In₂Sc₅AlN₈ (#156) (constrained to the In₂Ga₅AlN₈ lattice) was studied in PW91, where its directional harmonic mean hole mass ⟨1/mh*⟩⁻¹ equals 0.820 m0.
Within WC, fluorite iridium oxide (#225) is found to have a DOS near EF (about ±0.2 eV) of 0.472 states/eV per atom and a mean carrier speed at the Fermi energy of 4.593 10⁵ m/s.
PrBiSe2Cl2 (P4mm) was studied in r²SCAN, where its maximum local spin moment equals 1.867 Bohr magnetons.
MgLiSn (#216) was studied in PET-OMat-S (machine-learned potential), where its min. optical phonon freq. at Γ (imag. as negative) equals 158.4 cm⁻¹.
Within GGA-PBE, Ge₃C (#186) is found to have a D_calc of 5.349 g/cc, an average distance from each atom to its closest neighbor of 2.146 Å, a lattice parameter along the a axis of 3.657 Å, a c-axis length of 12.32 Å and an average distance from the C site to its 4 nearest neighbors of 2.146 Å.
Within PW91, HfNb₂N₃ (#164) is found to have a V/N of 11.1 Å³/atom.
In experiments on ZnGeN2 (Pna21), the band gap is 3.2 eV (powder, diffuse reflectance at room temperature). ZnGeN2 (R-3m) was studied in r²SCAN, where its calculated smallest direct gap equals 1.510 eV.
WMo5 (P2/m) (-1.5% uniaxial strain along [100], other dimensions held) was studied in PET-OMat-S (machine-learned potential), where its strain-induced change in total energy equals 4.487 meV/atom and its σ_uniaxial (tensile > 0) equals -6.231 GPa.
Within PW91, TaNbV₂O₁₀ (#38) (biaxially strained by +3% in the (001) plane) is found to have a strain-induced change in total energy of 14.82 meV/atom and an average of the two in-plane principal stresses (tension taken as positive) of 4.851 GPa.
Pb₈SSe₄Te₃ (#6) was studied in rev-vdW-DF2, where its V/N equals 31.2 Å³/atom.
MgCo₃O₄ (#38) was studied in rigid-ion Morse (force field) (remark: not the ground state), where its V/N equals 12.5 Å³/atom.
RbVMnO6 (Imma) was studied in LDA, where its V/N equals 12.4 Å³/atom.
Within revTPSS, HfSnO₄ (#26) (constrained to the HfTiO₄ lattice) is found to have a calculated E_gap of 3.11 eV.
Within GGA-PBE, Sr₂TiNbO₆ (#123) (remark: doubtful: it includes the strain energy of another functional's geometry) is found to have an E_f of -2.98 eV per atom.
Within r2SCAN+rVV10, ZnSnO₂ (#99) is found to have a conduction-band effective mass of 0.50 m0.
Within PET-MAD-S 1.6+D3(BJ) (machine-learned potential), In₃GaSe₃S (#156) (biaxially strained by -3% in the (0001) plane) is found to have a V/N of 26.1 Å³/atom.
beta-silver aluminate (biaxially strained by -2.4% in the (010) plane) was studied in GGA-PBEsol (remark: doubtful), where its static k value equals 9.4.
Within GGA-PBEsol, Ta₂VN₃ (#174) (uniaxial [11̄00] strain of +1.6%) is found to have a V/N of 10.6 Å³/atom.
InCuO (Cmme) was studied in MACE-MPA-0 (machine-learned potential), where its V/N equals 17.7 Å³/atom.
Rb3K3Ag2O2 (Pmmm) was studied in PBE+D4, where its energy per atom referenced to the P4̄m2 atomic arrangement equals -2.646 meV/atom.
In experiments on HfGeO4 (I41/a) at ambient pressure, the volume is 10.34 Å³/atom (diffraction). Within LAK, HfGeO4 (I41/a) (at 10 GPa) is found to have a V/N of 10.2 Å³/atom.
PdPt₂Ni₉ (#123) was studied in r²SCAN, where its calculated E_gap equals 0.00 eV.
In experiments on Mo3P (I-42m), the volume is 14.46 Å³/atom (173 K, diffraction). trimolybdenum phosphide (Mo₃P) (#121) was studied in r²SCAN, where its V/N equals 14.5 Å³/atom.
InGaSeTe (P-6m2) was studied in LDA, where its bulk modulus B0 equals 32 GPa.